| Compound | Space group | Case | Method | Remark | V/N [Å^3/atom] | measured |
|---|---|---|---|---|---|---|
| CdSnO2 | P2_1/m, #11 | at p = 3 GPa | PET-MAD-S 1.6+D3(BJ) (machine-learned potential) | - | 15.8 | - |
| ordered Cs0.5K0.5F | R-3m, #166 | - | DFT-PBE | - | 24.0 | - |
| NiCu7 | Cmmm | at 16 GPa | MACE-MPA-0 (machine-learned potential) | - | 10.8 | - |
| TiSiC2 | P63mc | - | MACE-MPA-0 (machine-learned potential) | - | 11.9 | - |
| In2AlP2Sb | Imm2, #44 | +2% axial strain in the [001] direction | PET-MAD-S 1.6+D3(BJ) (machine-learned potential) | - | 26.5 | - |
| PbHf3C2Ge2 | Cmm2 | - | PET-MAD-S 1.6 (machine-learned potential) | - | 21.4 | - |
| In3Sn2 | C2/m, #12 | - | MACE-MPA-0 (machine-learned potential) | doubtful: it relaxed to a cell whose proportions differ from the given one's by over 8% | 27.4 | - |
| ordered CuS0.5Se0.5 | P-6m2, #187 | at p = 3 GPa | DFT-PBE | - | 18.4 | - |
| LiZnAuSn | F-43m, #216 | - | DFT (LDA) | - | 16.6 | - |
| SiGe3 | P3m1 | -0.75% biaxial strain in the (0001) plane | DFT (LDA) | - | 21.2 | - |
| Hg2AsF | P-6m2, #187 | - | DFT-PBE | - | 24.6 | - |
| tungsten dinitride | P-6m2, #187 | +2% axial strain in the [1-100] direction | SevenNet-0 (machine-learned potential) | - | 9.8 | unstrained WN2 (R-3m): volume = 13.18 Å³/atom (diffraction) |
| PbSn | R-3m, #166 | -1.5% equibiaxial strain in (10-10) | DFT-PBE | - | 30.1 | - |
| AuAlAsCl | R3m | - | SCAN | - | 24.7 | - |
| ordered W0.5Mo0.5N | P6_3/mmc, #194 | +0.75% equibiaxial strain in (0001) | DFT-PBE | - | 10.3 | - |
| CsKCa2As2 | Pmmm, #47 | - | DFT (LDA) | - | 35.8 | - |
| Be2MnCo | Fm-3m, #225 | - | DFT-PBEsol | - | 9.0 | - |
| ScLuAl2O6 | I-42m, #121 | - | SevenNet-l3i5 (machine-learned potential) | - | 9.8 | - |
| Ga4P2AsSb | Amm2, #38 | - | DFT-r2SCAN | - | 22.9 | - |
| Ba3HfTi2O9 | Pmm2, #25 | -0.8% equibiaxial strain in (001) | MACE-MPA-0 (machine-learned potential) | - | 13.8 | - |
| MnTe | P63/mmc | - | MACE-MPA-0 (machine-learned potential) | - | 23.9 | volume = 25.20 Å³/atom (diffraction) |
| SnGe | P3m1 | -2% biaxial strain in the (0001) plane | DFT (LDA) | - | 27.4 | - |
| Ge4C | I-4m2, #119 | - | revTPSS | - | 18.2 | - |
| Na4Ni3ZnF12 | Im-3m, #229 | - | PBE+U | - | 12.8 | - |